Calculated properties

[PBE+D3(BJ)] rhombohedral ordered Ge₁.₅Sn₁.₅N₄ [No. 166], biaxially strained by +2% in the (112̄0) plane: average electron effective mass = 0.10 m₀
[HSE] tetragonal Pb₂TiSnO₆ [No. 123]: theoretical smallest valence-to-conduction band gap at the same k-point = 3.051 eV
[PBE+D3(BJ)] trigonal ordered Hf₀.₈Zr₀.₂S₀.₄Se₁.₆ [No. 164], at a pressure of 6 GPa: cell volume per atom = 21.1 Å³/atom
[PET-MAD-S 1.6 (machine-learned potential)] monoclinic PtNi₃GeSi₃ [No. 6], biaxially strained by +4.5% in the (010) plane: E_strain = 26.26 meV/atom, mean in-plane stress σ∥ (positive = tensile) = 6.945 GPa
[GGA-PBE] cubic Pd₂ScHg [No. 225] (remark: doubtful): average Fermi velocity = 5.971 10⁵ m/s
[PBE+U] orthorhombic Sr₂NiGaO₅ [No. 46]: cell parameter a = 15.78 angstrom, unit cell dimension b = 5.822 angstrom, cell parameter along the c axis = 5.398 angstrom
[r²SCAN] cubic Hf₃InN₄ [No. 221]: ΔEf = -1.26 eV per atom
[GGA-PBEsol] monoclinic YScIn₂N₄ [No. 10], ε_[100] = -0.5%, uniaxial: cell parameter a = 5.562 angstrom, unit cell dimension b = 3.333 angstrom, cell parameter along the c axis = 5.759 angstrom, D_calc = 6.938 g/cc, average nearest-neighbor distance ⟨dNN⟩ = 2.297 angstrom, minimum first-shell distance around Y = 2.336 angstrom
[SevenNet-0 (machine-learned potential)] hexagonal LaH₂F [No. 191], ε_[112̄0] = +0.8%, uniaxial (remark: without LO-TO splitting): highest optical phonon frequency at Γ = 1180 1/cm
[HSEsol] tetragonal Zn₃S₂Te [No. 119], biaxially strained by -4.5% in the (001) plane: theoretical smallest valence-to-conduction band gap at the same k-point = 1.767 eV
[r²SCAN] rutile-type zirconia [No. 136]: theoretical smallest valence-to-conduction band gap at the same k-point = 4.208 eV; vs expt.: ZrO2 (monoclinic, P21/c): smallest direct gap = 5.3 eV (electron energy loss spectroscopy)
[LDA] tetragonal TlAlH₄ [No. 140] (remark: doubtful: it includes the strain energy of another functional's geometry): ΔEf = 0.03 eV per atom
[revPBE] cubic TiMoCo₂ [No. 225]: D(E) averaged from about 0.2 eV below to about 0.2 eV above EF = 0.727 states/eV per atom, average Fermi velocity = 3.168 10⁵ m/s, spin polarisation of the electronic states near the Fermi level = 43.08 %, maximum local spin moment = 1.439 Bohr magnetons
[AM05] hexagonal zirconium nitride (ZrN) [No. 194], ε_[0001] = +1%, uniaxial: D(E) averaged from about 0.2 eV below to about 0.2 eV above EF = 0.276 states/eV per atom
[PET-OMat-S (machine-learned potential)] orthorhombic Al₂NP [No. 46]: aggregate compressional wave velocity VP = 8.447 km s⁻¹, polycrystalline transverse sound velocity = 4.764 km s⁻¹, elastic-constant Debye temperature TD = 636.5 K
[GW (G₀W₀@PBE)] orthorhombic silicon diselenide, biaxially strained by +1.5% in the (001) plane: theoretical smallest valence-to-conduction band gap at the same k-point = 3.513 eV